Computed values

* RuO4 (C2/c), +2% biaxial strain in the (001) plane: evGW0@r2SCAN calculated VBM–CBM gap 5.30 eV
* tetragonal Ba3Hf2S7 (I4/mmm, No. 139): B3LYP calculated VBM–CBM gap 1.94 eV
* tetragonal Co6GeV (P4/mmm, No. 123): optB88-vdW calculated VBM–CBM gap 0.00 eV
* monoclinic Co2Ni7Pt2 (C2/m, No. 12): r2SCAN calculated VBM–CBM gap 0.00 eV
* TiSn3SSe7 (P3m1), +1.5% biaxial strain in the (0001) plane, other dimensions held: LAK calculated VBM–CBM gap 0.63 eV
* D022 Pt3V, under uniaxial strain of -2% in the [001] direction: r2SCAN calculated VBM–CBM gap 0.00 eV
* rhombohedral CoRh4Si2 (R-3m, No. 166), parallel magnetic moments: HSE12s calculated VBM–CBM gap 0.00 eV
* trigonal As2Ga3Sb (P-3m1, No. 164), cell parameters taken from In3As2Sb: HSE06 calculated VBM–CBM gap 0.00 eV
* tetragonal C4MoV3 (P4/mmm, No. 123): mBEEF calculated VBM–CBM gap 0.00 eV
* orthorhombic BFe (Pnma, No. 62), FM: r2SCAN calculated VBM–CBM gap 0.00 eV [experiment: BFe (Pnma): band gap = 0 eV (a metal, no gap)]
* tetragonal AgAuS4SiZn (I-4, No. 82): BLYP calculated VBM–CBM gap 0.83 eV
* orthorhombic Al3As5Ga4P2 (Imm2, No. 44): OFR2 calculated VBM–CBM gap 1.43 eV
* orthorhombic Mg2MnN4P (Fmm2, No. 42): HSE06 calculated VBM–CBM gap 1.15 eV
* tetragonal Ge2Nb (I4/mmm, No. 139): LDA calculated VBM–CBM gap 0.00 eV [experiment: Ge2Nb (P6222): band gap = 0 eV (a metal, no gap)]
* Au8Zn2Sn (C2/m): PBEsol calculated VBM–CBM gap 0.00 eV
* tetragonal ordered Cs0.5Rb0.5CaBi (P4mm, No. 99): WC calculated VBM–CBM gap 0.89 eV
* orthorhombic BiO4Sb (Cmmm, No. 65): r2SCAN+SOC calculated VBM–CBM gap 1.24 eV
* tetragonal ordered TaNi6Al0.5Ga0.5 (I4/mmm, No. 139): r2SCAN calculated VBM–CBM gap 0.00 eV
* trigonal ordered Cd0.5Zn0.5Se (P3m1, No. 156), -2.4% (0001) biaxial strain: HSE06 calculated VBM–CBM gap 1.41 eV [experiment: unstrained Cd0.5Zn0.5Se (alloy, F-43m): band gap = 2.1 eV (experimental value quoted from Adachi's 2009 compilation)]
* ilmenite O3SnZn: mBJ calculated VBM–CBM gap 3.37 eV [experiment: band gap = 3.7 eV (powder, optical absorption)]
* monoclinic In2N8Sc3Y3 (P2/m, No. 10): HSE06 calculated VBM–CBM gap 1.84 eV
* CrRh (Pmma): HSE06 calculated VBM–CBM gap 0.00 eV
* trigonal Pt2S3Se3Sn (P3m1, No. 156): HSE06+D3 calculated VBM–CBM gap 1.16 eV
* C16H8O3 (P212121): HSE06+D3(BJ) calculated VBM–CBM gap 3.77 eV
* FeAg3 (Pm-3m): r2SCAN (remark: not the ground state) calculated VBM–CBM gap 0.00 eV
* triclinic FLuTe (P-1, No. 2), cell parameters taken from InTeF: HSE06+D3(BJ) calculated VBM–CBM gap 2.70 eV
* tetragonal In2PdRh (P4/mmm, No. 123), P4/mmm-type order, 33% pairs of dissimilar atoms: rVV10 calculated VBM–CBM gap 0.00 eV
* tetragonal CCa2IrZn (P4/mmm, No. 123): HSE06 calculated VBM–CBM gap 0.00 eV
* monoclinic ordered Sc2MnFeSi1.5Ge0.5 (Pm, No. 6), +3% (010) biaxial strain: PBEsol calculated VBM–CBM gap 0.00 eV
* MoSe2 (P-6m2), at 2 GPa: AK13 calculated VBM–CBM gap 1.19 eV [experiment: MoSe2 (2H, P63/mmc) at ambient pressure: band gap = 1.1 eV (indirect, bulk)]
* Ta3NbCo8Ga4 (Pm-3m), spins alternating (001) planes: MS-B86bl calculated VBM–CBM gap 0.00 eV
* monoclinic CaHg2MgS7Zn3 (Cm, No. 8), external pressure of 2 GPa: HSE06 calculated VBM–CBM gap 2.48 eV